Computed values

Measurements on PbO2 (Pbcn) find a volume of 13.49 Å³/atom (diffraction). r²SCAN+rVV10 gives α-PbO2 (Pbcn) a volume of 13.5 Å³/atom.
r²SCAN+U predicts that KLi3Fe(C2O4)3 (R-3c, #167) has a volume of 12.2 Å³/atom.
r²SCAN gives AgZn2AlSe4 (I-42m, #121) a volume of 23.7 Å³/atom.
r²SCAN gives Y2Co2O7 (Fd-3m, #227) a volume of 10.7 Å³/atom.
r²SCAN gives Ag2HgGeSe2S2 (Pc, #7) a volume of 24.7 Å³/atom.
r²SCAN+rVV10 gives Ca3ZrO5 (I4/mcm, #140) a volume of 13.9 Å³/atom.
r²SCAN gives Ge3Te4 (R-3m, #166) a volume of 28.0 Å³/atom.
r²SCAN gives half-Heusler HfRhBi a volume of 21.6 Å³/atom.
r²SCAN gives Ti2Ta2In (I4/mmm, #139) a volume of 18.2 Å³/atom.
HSE predicts that Hf2TiO6 (P42/mnm, #136) has a volume of 11.8 Å³/atom.
r²SCAN+D4 gives Nd3GaC3 (P63/m, #176) a volume of 19.0 Å³/atom.
Experiment gives CuS (P63/mmc) a volume of 16.96 Å³/atom (295 K, diffraction). r²SCAN gives covellite cupric sulfide (no spin) a volume of 16.8 Å³/atom.